When ilmenite SnMgO3 is calculated with LDA, the volume is 11.1 Å3/atom. In experiments on Ti2NaO4 (Pnma), the volume is 10.51 Å³/atom (diffraction). When Ti2NaO4 in Pnma is calculated with PBEsol, the volume is 10.4 Å3/atom. In experiments on WZnO4 (P2/c) at ambient pressure, the volume is 11.07 Å³/atom (293 K, diffraction). When sanmartinite (WZnO4) (at 10 GPa) is calculated with HSE06, the volume is 10.5 Å3/atom. We ran PBEsol on BiTiPbNaO6 in F-43m and found that its volume is 13.0 Å3/atom.